ZrPtSe$_{4}$ (P2/m), +1.12% shear deformation between [001] and [010] by r2SCAN+rVV10 -> strain energy 0.281 meV atom⁻¹, shear stress 0.347 GPa
Al4P3As (Amm2) by HSE06@PBE -> calculated energy gap 2.06 eV
cubic SrTiO3 (Pm-3m) by r²SCAN (remark: doubtful) -> harmonic average of the effective mass of holes over crystal directions 1.151 mₑ
Si$_{3}$C$_{2}$Sn (I$\bar{4}$m2), under 10 GPa by GGA-PBE -> average volume per atom 14.3 Å3/atom
yttrium orthoniobate (P2/c) by GGA-PBEsol -> a-axis length 5.090 Å, lattice constant b 5.395 Å, unit-cell parameter c 5.281 Å, ρ$_{calc}$ 5.662 g/cm³, avg. NN distance r$_{NN}$ 1.967 Å, β angle of the conventional unit cell 96.10 degrees [experiment: YNbO4 (β-fergusonite, C2/c): density 5.57 g/cm³ (calculated from cell)]
KLaHf$_{2}$O$_{6}$ (Pmm2) by SevenNet-l3i5 (machine-learned potential) -> formation energy from the elements -3.30 eV per atom
GaSc$_{6}$InN$_{8}$ (C2/m) by SevenNet-0 (machine-learned potential) -> lowest optical phonon frequency at Γ (imaginary shown as negative) 113.7 cm-1
SnSSe, sheet, with the lattice vectors of MoSSe by DFT-LDA -> mean density of states in a window of roughly ±0.2 eV centred on E$_{F}$ 0.619 states/eV per atom
NaAsF6 (Fm-3m) by GLLB-SC (remark: doubtful: the pseudopotential, basis or grid may have caused an error) -> harmonic average of the effective mass of holes over crystal directions 8.957 mₑ
RuCu (P-6m2) by GGA-PBE -> average volume per atom 13.1 Å3/atom
NbRu$_{2}$Mo (P4mm) by PET-OMat-S (machine-learned potential) -> formation energy from the elements 0.05 eV per atom
AuMnSi (F$\bar{4}$3m) by GGA-PBE -> magnetization M 1.33 μB/atom
NaLaGe$_{2}$O$_{6}$ (I$\bar{4}$2m) by GGA-PBEsol (remark: doubtful) -> harmonic average of the effective mass of holes over crystal directions 1.702 mₑ
B2 nickel monoaluminide (Pm$\bar{3}$m), -1.6% uniaxial deformation along [001] by EAM (force field) -> average volume per atom 11.3 Å3/atom [experiment: unstrained NiAl (Pm-3m): volume 11.96 Å³/atom (diffraction)]
nickel by MS2 -> mean density of states in a window of roughly ±0.2 eV centred on E$_{F}$ 1.147 states/eV per atom, Fermi velocity averaged over the Fermi surface 3.637 10⁵ m/s, DOS spin polarization near E$_{F}$ -74.44 %, max. atomic spin moment m$_{s}$ 0.759 μ_B [experiment: ordered moment 0.6 μB (for Ni, reduced to saturation at 0 K)]
Zr3Si3N8 (R3) by SevenNet-l3i5 (machine-learned potential) -> lowest optical phonon frequency at Γ (imaginary shown as negative) 118.5 cm-1
Au3SbBi2 (P3m1) by GGA-PBEsol -> ρ$_{calc}$ 11.60 g/cm³, avg. NN distance r$_{NN}$ 2.712 Å, a-axis length 3.726 Å, unit-cell parameter c 13.46 Å, average distance from the Au site to its 4 nearest neighbors 2.767 Å
Ga$_{5}$AlP$_{4}$As$_{2}$ (Cm) by GGA-PBEsol (remark: doubtful) -> static dielectric constant ε$_{0}$ 13.0
rock salt yttrium monoarsenide (Fm$\bar{3}$m) by DFT-LDA -> average volume per atom 23.2 Å3/atom [experiment: volume 24.21 Å³/atom (diffraction)]
18R-zinc monosulfide (R3m), (0001) biaxial strain, ε = +1% by Stillinger-Weber (force field) -> average volume per atom 19.9 Å3/atom [experiment: unstrained ZnS (P63mc): volume 19.81 Å³/atom (diffraction)]
InGaNAs (R3m), +2% uniaxial strain along [0001] by SevenNet-l3i5 (machine-learned potential) -> strain energy 2.755 meV atom⁻¹, uniaxial stress (+ tensile, − compressive) 2.219 GPa
WMoS$_{2}$Te$_{2}$ (P$\bar{6}$m2) by DFT-LDA -> formation energy from the elements -0.58 eV per atom
VW3 (Cmmm), +0.8% biaxial strain in the (010) plane by AM05 -> average volume per atom 15.2 Å3/atom
trigonal Al₇Ir₃MoW (No. 149) by GGA-PBE -> ρ$_{calc}$ 9.677 g/cm³, avg. NN distance r$_{NN}$ 2.651 Å, a-axis length 4.953 Å, unit-cell parameter c 8.443 Å, average distance from the Ir site to its 12 nearest neighbors 2.763 Å